DFT results

Q: What does r2SCAN+SOC give for Hf3C2N (P-3m1)?
A: The volume is 12.2 Å³ per atom.

Task: estimate the WC result for La3GaO (P4/mmm).
Answer: density of states within about 0.2 eV of the Fermi level 0.990 states/eV per atom

Q: What does MACE-MPA-0 (machine-learned potential) give for Na2TlNbO4 (I-42m) (remark: doubtful: it relaxed to a cell whose proportions differ from the given one's by over 8%)?
A: The shear modulus (Hill average) is 6.08 GPa, the Young's modulus (Hill average) is 16.94 GPa, the elastic constant C11 is 71.25 GPa, the elastic constant C12 is 30.90 GPa, the elastic constant C13 is 32.84 GPa and the elastic constant C33 is 23.42 GPa.

Task: estimate the HSE06 result for Y2Mn2CoNiGe4 (C222) (remark: doubtful: the cell isn't fully relaxed).
Answer: computed band gap 0.00 eV

Task: estimate the PBEsol result for Ca2Ag3 (P-3m1).
Answer: resistivity times mean free path, ρλ (along c) 14.97 10⁻¹⁶ Ω m²

Q: What does LDA give for ZrAgCu (P-6m2)?
A: The density of states within about 0.2 eV of the Fermi level is 0.629 states/eV per atom and the mean Fermi velocity is 4.835 10⁵ m/s.

Task: estimate the HSE06+D3(BJ) result for V2SSe2Te (P3m1).
Answer: volume 20.0 Å³ per atom

Q: What does WC give for CaCuF6 (R-3) (+0.8% equibiaxial strain in (0001))?
A: The spin polarisation near the Fermi level is 99.93 % and the largest spin moment on one atom is 0.466 μB.

Q: What does PET-OMat-S (machine-learned potential) give for ordered Ge3Mo0.5W0.5Co2 (I4/mmm)?
A: The lowest optical phonon at the zone centre (negative if imaginary) is 47.61 cm⁻¹.

Task: estimate the PBEsol result for Cu2ZnBr4 (P-42m) (pressure: 3 GPa).
Answer: computed smallest direct gap 1.216 eV

Q: What does SevenNet-l3i5 (machine-learned potential) give for CuHfAs2 (R-3m) (remark: doubtful: it relaxed to a cell whose proportions differ from the given one's by over 8%; without LO-TO splitting)?
A: The top optical phonon is 212 cm⁻¹.

Q: What does PBEsol give for wurtzite zinc telluride (under +3.38% shear between [0001] and [1-100])?
A: The lowest optical phonon at the zone centre (negative if imaginary) is 42.11 cm⁻¹, the mean lattice thermal conductivity at 300 K is 16.70 W/(m K), the lattice thermal conductivity across the c axis at 300 K is 16.74 W/(m K), the lattice thermal conductivity along the c axis at 300 K is 16.63 W/(m K) and the mean lattice thermal conductivity at 300 K with a single isotope of each element is 17.30 W/(m K).
Measurements on unstrained ZnTe (F-43m) find a thermal conductivity of 0.18 W/(cm K) (300 K, lattice part), a thermal conductivity of 13.21 W/(m K) (295 K, photopyroelectric diffusivity and effusivity) and a thermal conductivity of 18 W/(m K) (300 K).